DFT results

* Bi<sub>2</sub>Se<sub>3</sub> (dibismuth triselenide) [Pnma, #62], (010) plane strained biaxially by -2.4%: MACE-MPA-0+D3(BJ) (machine-learned potential) atomic volume 27.2 Å^3/atom [lab value: unstrained Bi2Se3 (Pnma): volume 28.11 Å³/atom (diffraction)]